Simulation summary

Formula & Symmetry & System & Theory & Remark & Result & experiment \\
\hline
Tb$_5$Mg$_{24}$ & No. 217 & - & r2SCAN & - & V/N 25 Å3/atom & - \\
wurtzite AlSb & - & beryllium dopant on an aluminum site (BeAl) & the study of a defect (r2SCAN, against HSE06's band edges) & - & defect formation energy at mid-gap under the most favorable growth conditions -0.01 eV & - \\
orthorhombic SiP2 & Pnma & - & r2SCAN & - & V/N 21 Å3/atom & SiP2 (Pa-3): volume 15.36 Å³/atom (diffraction) \\
Sr$_2$LaSbS$_2$ & No. 164 & - & r2SCAN+rVV10 & - & density 4.64 g/cc; energy above the convex hull of competing phases 233 meV per atom; cohesive energy 4.78 eV/atom; DOS at E$_F$ 0.59 per eV per atom & - \\
Rb$_6$Mg$_5$Br$_2$Cl$_{14}$ & No. 107 & - & r2SCAN+rVV10 & - & E$_{ST}$(h⁺) 0.27 eV; STH level depth 1.45 eV & - \\
La5Ni2PtGa2Si3BrF & P3m1 & - & r2SCAN+rVV10 & - & elastic shear modulus 35 GPa; Young's modulus (Y) 90 GPa & - \\
Mg4Se3S & P-43m & start: r²SCAN & GW (G0W0@r2SCAN) & - & theoretical energy gap 4.8 eV & - \\
InAl$_2$As$_3$ & No. 9 & - & HSE06+D3 & - & net spin moment 0.0 μB/atom & - \\
K$_2$Sn$_2$O$_3$ & No. 155 & - & r2SCAN+rVV10 & - & ΔE$_f$ -1.6 eV/atom & - \\
FeAlCr$_2$O$_6$ & No. 146 & - & HSE06 & - & net spin moment 0.0 μB/atom & - \\
NiMn2TiO6 & R3 & - & r2SCAN+U & - & V/N 10 Å3/atom & - \\
Ga$_5$Al$_3$GeO$_{14}$ & No. 1 & - & PBEsol & - & incompressibility 216 GPa & - \\
Hf3C2P2 & P-3m1 & (0001) surface & the study of adsorption in HSE06 (starting from r2SCAN's structures) & - & adsorption energy E$_{ads}$ of H at the HSE06 level -0.36 eV & - \\
Zn$_3$Al$_5$Re$_4$O$_{11}$N$_5$ & No. 160 & - & DD-r2SCANH with spin-orbit coupling & - & theoretical energy gap 3.5 eV & - \\
(100)-oriented ZnNb$_4$S$_8$ surface & No. 216 & - & the study of adsorption in HSE06+D4 (starting from r2SCAN's structures) & - & hydrogen adsorption energy E$_{ads}$ at the HSE06-D4 level -0.27 eV & - \\
(0001)-oriented InSiSe$_3$ surface & No. 162 & - & r2SCAN+rVV10 & - & E$_{vac}$ − E$_{VBM}$ 6.2 eV & - \\
(10$\bar{1}$)-oriented Sr$_6$Bi$_2$Te$_3$ surface & No. 12 & - & r2SCAN+rVV10 & - & surface energy per unit area 0.4 J/m2 & - \\
TaNbO$_4$F$_2$ & No. 62 & start: r²SCAN & G0W0@r2SCAN & - & minimum direct gap from r²SCAN-based G₀W₀ 4.54 eV; energy of the minimum direct gap above E$_g$ in r²SCAN-based G₀W₀ 0.00 eV & - \\
AlTi$_3$N$_4$ & No. 221 & - & r2SCAN & - & ΔE$_f$ -1.7 eV/atom & - \\
LaAu$_5$ & No. 191 & - & r2SCAN & - & elastic shear modulus 26 GPa; Young's modulus (Y) 74 GPa & - \\
CuSi$_2$O$_5$ & No. 14 & - & r2SCAN+U+rVV10 & - & V/N 12 Å3/atom & - \\
PrOs$_2$B$_2$ & No. 70 & - & r2SCAN & - & density 11.85 g/cc; energy above the convex hull of competing phases -53 meV per atom; DOS at E$_F$ 0.36 per eV per atom & - \\
GeTeO5 & P21/c & - & r2SCAN+rVV10 & - & net spin moment 0.0 μB/atom & - \\
Ti$_2$CuHg$_2$ & No. 139 & - & r2SCAN+rVV10, with faces that a learned potential relaxed and DFT didn't & - & E$_{form}$ of a 5 nm particle from MLFF-relaxed slabs not re-relaxed in DFT 0.127 eV/atom & - \\
wurtzite BeTe & - & - & a search for surface states (r2SCAN+rVV10) & may differ on a face or cut of like energy & theoretical energy range of the band gap covered by surface states 0.20 eV; theoretical intrusion of filled surface bands into the bulk gap 0.00 eV; theoretical intrusion of empty surface bands into the bulk gap 0.20 eV & - \\
CsLuSc$_2$Zr$_2$N$_6$ & No. 164 & - & PBEsol & - & incompressibility 161 GPa & - \\
Ag$_2$WS$_4$ & No. 121 & - & r2SCAN+rVV10 & - & net spin moment 0.0 μB/atom & - \\
SmCo2P2 & Pnma & - & r2SCAN & - & ΔE$_f$ -1.0 eV/atom & - \\
BeInAlSiN$_4$ & No. 7 & - & r2SCAN & - & theoretical energy gap 3.5 eV & - \\
Dy2O3 & Ia-3 & - & TASK & 4f levels left out & theoretical TASK lowest direct band gap minus fundamental band gap 0.03 eV & - \\
Tl3CrSe3 & P21/m & - & r2SCAN+rVV10 & - & V/N 27 Å3/atom & - \\
PdSeS & No. 14 & - & HSE06 & - & theoretical energy gap 0.8 eV & PdSeS (alloy, Pbca): band gap 0.65 eV \\